Simulation summary

optB88-vdW run on Pd in Fm-3m finished: cell volume per atom = 15.3 A^3/atom; vs expt.: volume = 14.75 Å³/atom (diffraction)
SevenNet-l3i5 (machine-learned potential) run on LiAg2Ge in Fm-3m finished: cell volume per atom = 16.7 A^3/atom; vs expt.: volume = 15.82 Å³/atom (diffraction)
PBEsol run on cadmium germanium phosphide chalcopyrite finished: cell volume per atom = 22.2 A^3/atom; vs expt.: volume = 22.15 Å³/atom (diffraction)
PET-OMAD-S (machine-learned potential) run on GaTaC2 in P3m1 finished: cell volume per atom = 13.4 A^3/atom
PBEsol run on CdZnSSe in P3m1, at 4 GPa finished: cell volume per atom = 22.0 A^3/atom
PBE run on WMo3N2 in Imm2, -1.6% biaxial strain in the (100) plane finished: cell volume per atom = 12.0 A^3/atom
MEAM (force field) run on MnFe2 in P-3m1, (10-10) plane strained biaxially by -0.75% finished: cell volume per atom = 11.8 A^3/atom
PBE run on β-Li3PO4 in Pmn21, -0.75% biaxial strain in the (100) plane finished: cell volume per atom = 9.8 A^3/atom; vs expt.: unstrained Li3PO4 (Pmn21): volume = 9.72 Å³/atom (diffraction)
r²SCAN run on CaF2-type cobalt disilicide, (001) plane strained biaxially by +0.8% finished: cell volume per atom = 12.6 A^3/atom; vs expt.: unstrained CoSi2 (Fm-3m): volume = 12.87 Å³/atom (diffraction)
PET-MAD-S 1.6+D3(BJ) (machine-learned potential) run on paraelectric antimony sulfoiodide in Pnma finished: cell volume per atom = 30.0 A^3/atom; vs expt.: volume = 29.49 Å³/atom (diffraction)
PET-MAD-S 1.6 (machine-learned potential) run on InGaO3 in R32, (0001) plane strained biaxially by -2% finished: cell volume per atom = 10.9 A^3/atom; vs expt.: unstrained InGaO3 (P63/mmc): volume = 11.42 Å³/atom (diffraction)
SevenNet-0 (machine-learned potential) run on TiMo2SnTe8 in C2/m finished: cell volume per atom = 31.1 A^3/atom
PET-OMat-S (machine-learned potential) run on Sr2TiRuO6 in P4/mmm, (100) plane strained biaxially by -1.2% finished: cell volume per atom = 12.1 A^3/atom
EAM (force field) run on Co2PdNi2 in R-3m, (0001) plane strained biaxially by -1% finished: cell volume per atom = 11.8 A^3/atom
GFN1-xTB (tight binding) run on TaMo3S8 in Pmm2, under uniaxial strain of -1.6% in the [001] direction (remark: doubtful: it relaxed to a cell whose proportions differ from the given one's by over 8%) finished: cell volume per atom = 17.2 A^3/atom
PBEsol run on HfMoN2 in P-6m2 finished: cell volume per atom = 12.4 A^3/atom
CHGNet 0.3.0+D3(BJ) (machine-learned potential) run on Al4TeSe2S in P3m1, (0001) plane strained biaxially by -1.5% finished: cell volume per atom = 23.2 A^3/atom
SevenNet-l3i5 (machine-learned potential) run on ScInO3 in R3c finished: cell volume per atom = 12.6 A^3/atom
MACE-MPA-0 (machine-learned potential) run on NdOBr in P4/nmm (remark: not the ground state) finished: cell volume per atom = 20.8 A^3/atom; vs expt.: volume = 20.49 Å³/atom (diffraction)
PET-OMat-S (machine-learned potential) run on As3Sb in Pm, under uniaxial strain of +1.6% in the [001] direction finished: cell volume per atom = 25.1 A^3/atom
SevenNet-0 (machine-learned potential) run on Cr6GaBi in P-6m2 finished: cell volume per atom = 13.7 A^3/atom
SevenNet-0 (machine-learned potential) run on HfZr2Ti3N6 in P3m1, (11-20) plane strained biaxially by +1% finished: cell volume per atom = 11.0 A^3/atom
SevenNet-l3i5 (machine-learned potential) run on Pt4NiAl5 in P3m1 finished: cell volume per atom = 16.9 A^3/atom
PBEsol run on PtNiSi in F-43m, at 10 GPa finished: cell volume per atom = 13.6 A^3/atom
MACE-MPA-0 (machine-learned potential) run on Fe5Co3B4 in Cm finished: cell volume per atom = 8.9 A^3/atom
PET-OMAD-S (machine-learned potential) run on platinum, (001) plane strained biaxially by +0.8% finished: cell volume per atom = 15.0 A^3/atom; vs expt.: unstrained Pt (Fm-3m): volume = 15.09 Å³/atom (diffraction)
r²SCAN run on Cd2SSe in P-4m2, P-4m2 order with 67% unlike pairs finished: cell volume per atom = 27.1 A^3/atom
SevenNet-0 (machine-learned potential) run on Ag2AuSn in Fm-3m finished: cell volume per atom = 19.7 A^3/atom
PBE run on Co8GeSi7 in R3 finished: cell volume per atom = 11.1 A^3/atom
PBEsol run on tungsten disilicide in Fm-3m finished: cell volume per atom = 16.6 A^3/atom; vs expt.: WSi2 (I4/mmm): volume = 13.48 Å³/atom (diffraction)
PBE run on Y2Sc2InN5 in I4/mmm finished: cell volume per atom = 13.2 A^3/atom
PBE+D3(BJ) run on SiC7 in P-43m finished: cell volume per atom = 6.8 A^3/atom